According to r2SCAN, Cs2GaO4Tl (I-4) has a volume of 20 Å³ per atom.
According to r2SCAN, C3Mg4SeY2 (P-3m1) has a volume of 17 Å³ per atom.
At the r2SCAN level, Al3Ti2V11 (Pm-3m) shows a volume of 15 Å³ per atom.
According to r2SCAN+U, CoFO2Sr (P-1) has a volume of 13 Å³ per atom.
According to r2SCAN+rVV10, Ba3OSi (Pnma) has a volume of 30 Å³ per atom.
At the r2SCAN level, GdIn3O6 (P212121) shows a volume of 13 Å³ per atom.
According to r2SCAN, MgB12H9 (C2) has a volume of 12 Å³ per atom.
At the r2SCAN level, Ga (Immm) (spin polarization neglected) shows a volume of 20 Å³ per atom. Experiment gives Ga (Cmcm) a volume of 18.63 Å³/atom (220 K, diffraction).
At the r2SCAN+rVV10 level, skutterudite RhSb3 (spin polarization neglected) shows a volume of 25 Å³ per atom. Experimentally, RhSb3 (Im-3) has a volume of 24.59 Å³/atom (diffraction).
At the r2SCAN level, AuScO (P-1) shows a volume of 15 Å³ per atom.
At the r2SCAN+rVV10 level, Pb2S (P63/mmc) shows a volume of 27 Å³ per atom.
According to r2SCAN, Al2FeGe (P21/c) has a volume of 15 Å³ per atom.
At the r2SCAN+U level, CuO6Ru2 (Pbcn) shows a volume of 11 Å³ per atom.
According to r2SCAN+U, NiO3Pd2 (C2/c) has a volume of 12 Å³ per atom.
At the r2SCAN level, Bi2CsNa2Y (P2/c) shows a volume of 39 Å³ per atom.
At the r2SCAN+rVV10 level, Bi3GaTe6 (C2/m) shows a volume of 35 Å³ per atom.
At the r2SCAN level, Tutton's salt Rb2Ni(SO4)2·6H2O shows a volume of 11 Å³ per atom. Measurements on it find a volume of 10.93 Å³/atom (293 K, diffraction).
At the r2SCAN level, CN8Zr7 (P-1) shows a volume of 14 Å³ per atom.
According to r2SCAN, NaO3Sb (C2/c) has a volume of 14 Å³ per atom. Measurements on NaO3Sb (R-3) find a volume of 12.92 Å³/atom (diffraction).
According to PBEsol, AgLa2Nb (P4/nmm) has a volume of 26 Å³ per atom.
At the r2SCAN+rVV10 level, As3CrFe3 (Pnma) shows a volume of 15 Å³ per atom.
According to r2SCAN+rVV10, Se3V2 (C2/m) has a volume of 20 Å³ per atom.
At the r2SCAN level, GaGdO2 (Pmmn) shows a volume of 18 Å³ per atom.
According to r2SCAN, B2Fe (P63/mmc) has a volume of 8 Å³ per atom. Experimentally, B2Fe (P6/mmm) has a volume of 8.12 Å³/atom (diffraction).
According to r2SCAN, GaGe3N5 (P63/m) has a volume of 12 Å³ per atom.
At the r2SCAN level, F3In (R-3c) shows a volume of 15 Å³ per atom. Experimentally, it has a volume of 15.19 Å³/atom (diffraction).
According to r2SCAN+rVV10, Ir2O7Ti (P2) has a volume of 11 Å³ per atom.
According to r2SCAN, Al3CuO5 (P21/c) has a volume of 10 Å³ per atom.
At the r2SCAN+rVV10 level, Be4Te5Zn (P42/mmc) shows a volume of 24 Å³ per atom.
According to r2SCAN+rVV10, MgNb2RuSe6 (Pm) has a volume of 20 Å³ per atom.
At the r2SCAN+rVV10 level, BiNa11O16Sn4 (P2) shows a volume of 12 Å³ per atom.
At the r2SCAN level, Cu3InZn3 (P21/m) shows a volume of 14 Å³ per atom.